Benchmark for C4H12Cl2CuN20 (P4nc)

Lattice constant c. Calculations give 8.742 Å with r²SCAN+D3(BJ). In the lab it is 8.851 Å (294 K, diffraction).

Volume. Calculations give 9.84 Å³/atom with r²SCAN+rVV10, 9.97 Å³/atom with SevenNet-l3i5+D3(BJ) (machine-learned potential), 10.07 Å³/atom with HSE06+D3(BJ), 9.936 Å³/atom with r²SCAN+D3(BJ), 10.01 Å³/atom with r²SCAN+D3(BJ)-ATM and 10.09 Å³/atom with rVV10. In the lab it is 10.27 Å³/atom (294 K, diffraction).

Lattice constant a. Calculations give 9.416 Å with r²SCAN+D3(BJ). Experiment gives 9.513 Å (294 K, diffraction).